DFT results

r2SCAN+rVV10 gives PbS₂Ta (P6₃/mmc) (remark: doubtful: it includes the strain energy of another functional's geometry) an E_f of -1.07 eV per atom.
DFT-PBEsol predicts that C₅Si₄V (Imm2) has an E_f of -0.06 eV per atom.
DFT-r2SCAN predicts that VNiI2F (C2/m) (remark: doubtful: it includes the strain energy of another functional's geometry) has an E_f of -0.96 eV per atom.
DFT (LDA) predicts that wurtzite GaSb (P6₃mc) (remark: doubtful: it includes the strain energy of another functional's geometry) has an E_f of -0.11 eV per atom. In experiments on GaSb (F-43m), the formation enthalpy is -41.9 kJ/mol.
DFT-PBEsol predicts that LiO₂Sc (I4₁/amd) has an E_f of -3.10 eV per atom.
DFT (LDA) gives MgSnO2 (P4mm) an E_f of -1.82 eV per atom.
PBE+U predicts that BaCrMnO₄ (Pmn2₁) has an E_f of -2.49 eV per atom.
MS2 predicts that CoNiSi (F4̄3m) has an E_f of 0.05 eV per atom.
DFT-PBEsol predicts that C₂NbTa (P3m1) (remark: doubtful: it includes the strain energy of another functional's geometry) has an E_f of -0.43 eV per atom.
optB88-vdW gives Cu3Au-type Au₃Li an E_f of -0.35 eV per atom.
DFT-PBE gives Ge₄PbSn₃ (Amm2) an E_f of 0.08 eV per atom.
DFT-PBE predicts that ZrSiC2 (P3m1) has an E_f of -0.04 eV per atom.